Computed values

With revTPSS, we obtain for RhSb3 in Im-3, #204 a lattice constant a of 9.258 Å. As measured, it has a = 9.232 Å (CoAs3 type).

Calculations on Heusler Ru2HfSn with MS2 yield a lattice constant a of 6.373 Å.

Calculations on delafossite CuFeO2 with r²SCAN0 yield a lattice constant a of 3.018 Å and a lattice constant c of 17.101 Å. Measurements on it find a = 3.034, c = 17.169 Å (powder, X-ray diffraction).

Calculations on half-Heusler HoNiSb with revTPSS yield a lattice constant a of 6.241 Å. When it is measured, a = 6.29 Å (diffraction).

With revTPSS, we obtain for paraelectric SbSI a lattice constant a of 8.622 Å, a lattice constant b of 4.076 Å and a lattice constant c of 10.333 Å. In the lab, SbSI (Pnma) shows a = 8.49, b = 4.16, c = 10.1 Å (diffraction, on the paper's own axes).